First-principles data

When the (10-10) surface of TaMoFe4 (P-3m1) (4.0 Å film) is calculated with PBEsol+SOC, the calculated bandgap is 0.00 eV.
We ran DFT (PBEsol) on platinum on the nickel site (Pt<sub>Ni</sub>) in Heusler LiNi<sub>2</sub>Ge (Fm-3m, no. 225) (substitution level 1/16) and found that its electronic density of states near the Fermi level (within about 0.4 eV) is 0.577 states/eV per atom.
When phosphorus on the oxygen site (P<sub>O</sub>) in cubic potassium metatantalate (substitution level 1/24) is calculated with HSE06 hybrid DFT (remark: doubtful), the calculated largest gap near E<sub>F</sub> is 1.115 eV. Experimentally, undoped KTaO3 (Pm-3m) has a band gap of 3.55 eV (295 K, spectroscopic ellipsometry).
We ran r2SCAN meta-GGA on a (010) thin film of HfZr<sub>3</sub>Nb (film thickness ~14 Å, plane indexed on the ordered lattice, Sc replacing the outermost Zr atoms) and found that its electronic density of states near the Fermi level (within about 0.2 eV) is 1.365 states/eV per atom.
When the (100) ScCuB surface (Cmcm, no. 63) (film 6.8 angstroms in thickness) is calculated with r2SCAN+D3(BJ)-ATM, the vacuum work function is 4.03 eV.
We ran r2SCAN meta-GGA on oxygen on the nitrogen site (O<sub>N</sub>) in Ba<sub>2</sub>RuZnN (P4/mmm, no. 123) (substitution level 1/6) and found that its electronic density of states near the Fermi level (within about 0.4 eV) is 0.517 states/eV per atom.
We ran HSE06 hybrid DFT on the (010) Sc<sub>4</sub>HfN<sub>5</sub> surface (Immm, no. 71) (film 6.7 angstroms in thickness) (remark: doubtful) and found that its vacuum work function is 1.95 eV.
We ran WC on the (110) Ta<sub>2</sub>WMo surface (P4/mmm, no. 123) (film 9.1 angstroms in thickness) and found that its calculated bandgap is 0.00 eV.
When the (100) PrSF surface (P4/nmm, no. 129) (film 5.8 angstroms in thickness) is calculated with DFT (PBEsol), the surface energy γ is 0.83 J m-2.
We ran WC on indium on the zinc site (In<sub>Zn</sub>) in UNi<sub>4</sub>Zn (F-43m, no. 216) (substitution level 1/4) and found that its electronic density of states near the Fermi level (within about 0.4 eV) is 1.518 states/eV per atom.
When neutral fluorine in an interstitial position (F<sub>i</sub>) in λ-manganese(IV) oxide (24 atoms/cell) is calculated with r2SCAN+rVV10 (remark: not the ground state), the total spin magnetic moment of the cell is 25 Bohr magnetons and the largest local magnetic moment (spin contribution) is 2.717 Bohr magnetons.
We ran DFT (PBEsol) on Cu<sub>2</sub>GeSTe<sub>2</sub> (Imm2, no. 44) and found that its Debye temperature from elastic constants is 236.2 K.